Computed values

Compound, Symmetry, Case, Theory, Remark, Polycrystalline P-wave velocity [km s⁻¹], vt (polycrystal) [km s⁻¹], Debye temperature from elastic constants [K], experimental value
cubic PbSe (lead(II) selenide), Fm3̄m, lattice fixed to that of PbS, PBE, -, 3.642, 1.945, 215.3, "unstrained PbSe (Fm-3m): transverse speed of sound 1750 m/s, or 1.75 km/s (300 K, ultrasonic pulse-echo), Debye temperature 138 K (200 K, calorimetric); unstrained PbSe (NaCl type, Fm-3m): longitudinal speed of sound 3220 m/s"
cubic Ti₃InN₄, Pm3̄m, lattice fixed to that of Zr₃InN₄, SevenNet-l3i5 (machine-learned potential), -, 6.110, 3.469, 494.0, -
zinc blende mercuric telluride, -, -, SevenNet-0+D3(BJ) (machine-learned potential), -, 2.494, 0.917, 94.51, "longitudinal speed of sound 2.76 km/s (298 K), Debye temperature 142 K (zinc blende, from elastic constants)"
cubic MoCo₂, Fd3̄m, -, r2SCAN+rVV10, doubtful, 6.029, 3.086, 446.8, -
cubic strontium stannate, Pm3̄m, -, CHGNet 0.3.0 (machine-learned potential), -, 6.425, 3.370, 466.4, -
simple cubic Ge, Pm-3m, -, PET-OMAD-S (machine-learned potential), -, 4.074, 2.030, 254.7, "Ge (Fd-3m): longitudinal speed of sound 5400 m/s (low frequency), transverse speed of sound 3.1 km/s (293 K), Debye temperature 374 K (compiled low-temperature limit)"
cubic Ti (titanium), Fm3̄m, -, PBEsol, -, 5.854, 2.789, 366.2, "Ti (P63/mmc): longitudinal speed of sound 6.07 km/s (polycrystal, 295 K), transverse speed of sound 3.1 km/s (isotropic); Ti (hcp, P63/mmc): Debye temperature 420 K (determined near 4 K)"
rock-salt CrN, Fm-3m, -, MACE-MPA-0 (machine-learned potential), not the ground state, 5.553, 2.434, 398.5, -